First-principles data

crystal  space group  system  method  remark  result  lab value
AlB2-type TiB2  P6/mmm  at 3 GPa  r²SCAN  -  density of states N(E) averaged over approximately E$_F$ ± 0.2 eV 0.128 states/eV per atom; direction-averaged ω$_p$ 3.732 eV; free-carrier plasma energy in the ab plane 3.827 eV; c-axis Drude plasma frequency 3.534 eV; ρ × λ (directional average) 22.60 10⁻¹⁶ Ω m²; ρλ perpendicular to the c-axis 20.73 10⁻¹⁶ Ω m²  -
rock-salt HfN  Fm-3m  -  r²SCAN  -  density of states N(E) averaged over approximately E$_F$ ± 0.2 eV 0.301 states/eV per atom; ⟨v$_F$⟩ 11.02 10⁵ m/s  -
cubic TiRu  No. 221  lattice fixed to that of ZrRu  r²SCAN  -  density of states N(E) averaged over approximately E$_F$ ± 0.2 eV 0.242 states/eV per atom  -
body-centered cubic Nb  -  uniaxial strain ∥ [110]: -2%  TPSS  -  density of states N(E) averaged over approximately E$_F$ ± 0.2 eV 1.512 states/eV per atom; ⟨v$_F$⟩ 5.566 10⁵ m/s  -
cubic CoGe  No. 221  -  GGA-PBEsol  -  density of states N(E) averaged over approximately E$_F$ ± 0.2 eV 0.768 states/eV per atom; ⟨v$_F$⟩ 3.213 10⁵ m/s; spin polarization near E$_F$ -46.61 %; isotropic shear modulus μ (Hill approximation) 34.11 GPa; isotropic Young's modulus in the Voigt–Reuss–Hill (VRH) scheme 96.03 GPa; single-crystal elastic constant C11 213.1 GPa  -
hexagonal ReGa$_2$  No. 194  -  r²SCAN+SOC  -  density of states N(E) averaged over approximately E$_F$ ± 0.2 eV 0.361 states/eV per atom  -
orthorhombic TiMo$_3$  No. 65  -  GGA-PBEsol  -  density of states N(E) averaged over approximately E$_F$ ± 0.2 eV 0.873 states/eV per atom; ⟨v$_F$⟩ 4.550 10⁵ m/s; isotropic shear modulus μ (Hill approximation) 93.54 GPa; isotropic Young's modulus in the Voigt–Reuss–Hill (VRH) scheme 247.2 GPa; direction-averaged ω$_p$ 6.657 eV; ρ × λ (directional average) 6.759 10⁻¹⁶ Ω m²  -
tetragonal TiTaRe$_2$  No. 99  -  r²SCAN  -  density of states N(E) averaged over approximately E$_F$ ± 0.2 eV 0.470 states/eV per atom; ⟨v$_F$⟩ 5.554 10⁵ m/s  -
Cu3Au-type NbIr$_3$  -  -  LDA+SOC  -  density of states N(E) averaged over approximately E$_F$ ± 0.2 eV 0.414 states/eV per atom; ⟨v$_F$⟩ 5.795 10⁵ m/s  -
WMoIrPt  Pmm2  -  GGA-PBE  -  density of states N(E) averaged over approximately E$_F$ ± 0.2 eV 0.538 states/eV per atom; ⟨v$_F$⟩ 5.043 10⁵ m/s  -
Heusler TiRu$_2$Al  -  -  WC  doubtful: the average over energy may be far from the value at the Fermi level itself, and can even change the other way  density of states N(E) averaged over approximately E$_F$ ± 0.2 eV 0.908 states/eV per atom  -
hcp Lu  -  -  GGA-PBE  -  density of states N(E) averaged over approximately E$_F$ ± 0.2 eV 1.721 states/eV per atom; ⟨v$_F$⟩ 2.966 10⁵ m/s  -
tetragonal LaGe$_2$  No. 139  -  SCAN  -  density of states N(E) averaged over approximately E$_F$ ± 0.2 eV 0.418 states/eV per atom; ⟨v$_F$⟩ 7.190 10⁵ m/s  -
trigonal BaSn$_2$Sb$_2$  No. 164  -  GGA-PBEsol  -  density of states N(E) averaged over approximately E$_F$ ± 0.2 eV 0.633 states/eV per atom; single-crystal elastic constant C11 43.74 GPa; single-crystal elastic constant C12 53.21 GPa; single-crystal elastic constant C13 19.16 GPa; single-crystal elastic constant C33 44.69 GPa; single-crystal elastic constant C44 11.52 GPa  -
B2 RuAl  -  ε$_{biax}$ = -1.5% in the (111) plane  GGA-PBEsol  -  density of states N(E) averaged over approximately E$_F$ ± 0.2 eV 0.756 states/eV per atom; ⟨v$_F$⟩ 5.782 10⁵ m/s; direction-averaged ω$_p$ 8.055 eV; free-carrier plasma energy in the ab plane 8.111 eV; c-axis Drude plasma frequency 7.942 eV; ρ × λ (directional average) 5.411 10⁻¹⁶ Ω m²  -
HfTiSi2  P4/mmm  -  DFT-LDA  -  density of states N(E) averaged over approximately E$_F$ ± 0.2 eV 0.274 states/eV per atom; ⟨v$_F$⟩ 3.329 10⁵ m/s  -
NiAs-type PtSn  No. 194  at a pressure of 4 GPa  GGA-PBEsol  -  density of states N(E) averaged over approximately E$_F$ ± 0.2 eV 0.352 states/eV per atom; ⟨v$_F$⟩ 9.915 10⁵ m/s; isotropic shear modulus μ (Hill approximation) 48.86 GPa; isotropic Young's modulus in the Voigt–Reuss–Hill (VRH) scheme 133.6 GPa; single-crystal elastic constant C11 205.7 GPa; single-crystal elastic constant C12 160.7 GPa  -
rock-salt ScS  No. 225  -  DFT-LDA  -  density of states N(E) averaged over approximately E$_F$ ± 0.2 eV 0.511 states/eV per atom; ⟨v$_F$⟩ 7.424 10⁵ m/s  -
γ-MoC  No. 187  -  GGA-PBEsol  -  density of states N(E) averaged over approximately E$_F$ ± 0.2 eV 0.208 states/eV per atom; ⟨v$_F$⟩ 5.781 10⁵ m/s; direction-averaged ω$_p$ 4.294 eV; free-carrier plasma energy in the ab plane 4.454 eV; c-axis Drude plasma frequency 3.955 eV; ρ × λ (directional average) 16.10 10⁻¹⁶ Ω m²  -
tetragonal SrGe$_4$  No. 139  -  WC  doubtful  density of states N(E) averaged over approximately E$_F$ ± 0.2 eV 0.379 states/eV per atom  -
fcc Ag  -  at a pressure of 1.5 GPa  GGA-PBE  doubtful  density of states N(E) averaged over approximately E$_F$ ± 0.2 eV 0.261 states/eV per atom  -
hexagonal TiSe  No. 187  -  GFN1-xTB (tight binding)  -  density of states N(E) averaged over approximately E$_F$ ± 0.2 eV 3.741 states/eV per atom; ⟨v$_F$⟩ 0.491 10⁵ m/s  -
NaCl-type LaS  -  -  r²SCAN  -  density of states N(E) averaged over approximately E$_F$ ± 0.2 eV 0.551 states/eV per atom; ⟨v$_F$⟩ 7.276 10⁵ m/s; direction-averaged ω$_p$ 5.830 eV; ρ × λ (directional average) 11.28 10⁻¹⁶ Ω m²  -
cubic VSc  No. 221  -  GGA-PBEsol  not the ground state  density of states N(E) averaged over approximately E$_F$ ± 0.2 eV 1.197 states/eV per atom; ⟨v$_F$⟩ 2.789 10⁵ m/s; spin polarization near E$_F$ 12.58 %; maximum site-projected spin moment 2.179 μB  -
Hf2CO  R3m  -  r²SCAN  -  density of states N(E) averaged over approximately E$_F$ ± 0.2 eV 0.306 states/eV per atom; direction-averaged ω$_p$ 3.038 eV; free-carrier plasma energy in the ab plane 2.897 eV; c-axis Drude plasma frequency 3.302 eV; ρ × λ (directional average) 24.43 10⁻¹⁶ Ω m²; ρλ perpendicular to the c-axis 28.39 10⁻¹⁶ Ω m²  -
cubic TiNi$_2$Al  No. 225  -  optB88-vdW  -  density of states N(E) averaged over approximately E$_F$ ± 0.2 eV 0.864 states/eV per atom; ⟨v$_F$⟩ 3.105 10⁵ m/s  -
C16 Zr$_2$Ni  -  lattice fixed to that of Zr$_2$Si  GGA-PBE  -  density of states N(E) averaged over approximately E$_F$ ± 0.2 eV 1.183 states/eV per atom  -
diamond cubic Sn  -  ε$_{biax}$ = -1% in the (001) plane  r²SCAN  -  density of states N(E) averaged over approximately E$_F$ ± 0.2 eV 0.029 states/eV per atom; strain energy per atom 1.551 meV atom⁻¹; average in-plane stress (tensile positive) -0.707 GPa  -
rock-salt ZrN  No. 225  ε$_{biax}$ = -2.25% in the (001) plane  r²SCAN  -  density of states N(E) averaged over approximately E$_F$ ± 0.2 eV 0.311 states/eV per atom; ⟨v$_F$⟩ 10.58 10⁵ m/s; direction-averaged ω$_p$ 9.188 eV; free-carrier plasma energy in the ab plane 9.307 eV; c-axis Drude plasma frequency 8.944 eV; ρ × λ (directional average) 6.492 10⁻¹⁶ Ω m²  ZrN (Fm-3m): plasma energy = 7.35 eV (film, 295 K, Drude-Lorentz fit to published optical spectra), plasma energy = 8.07 eV (at room temperature, by spectroscopic ellipsometry, on an epitaxial film), plasma energy = 8.08 eV (film, Drude-Lorentz fit to a published dielectric function)
TaRuRhCu  P4mm  on the lattice of TaRuRhAl  GGA-PBEsol  -  density of states N(E) averaged over approximately E$_F$ ± 0.2 eV 0.528 states/eV per atom; ⟨v$_F$⟩ 3.791 10⁵ m/s; direction-averaged ω$_p$ 4.117 eV; free-carrier plasma energy in the ab plane 4.496 eV; c-axis Drude plasma frequency 3.228 eV; ρ × λ (directional average) 14.29 10⁻¹⁶ Ω m²  -
tetragonal LaAlGe  No. 109  at a pressure of 1 GPa  GGA-PBEsol  doubtful  density of states N(E) averaged over approximately E$_F$ ± 0.2 eV 0.175 states/eV per atom  -
PtCaO2  R-3m  -  GGA-PBEsol  -  density of states N(E) averaged over approximately E$_F$ ± 0.2 eV 1.480 states/eV per atom; direction-averaged ω$_p$ 4.235 eV; free-carrier plasma energy in the ab plane 4.420 eV; c-axis Drude plasma frequency 3.837 eV; ρ × λ (directional average) 8.893 10⁻¹⁶ Ω m²; ρλ perpendicular to the c-axis 10.34 10⁻¹⁶ Ω m²  -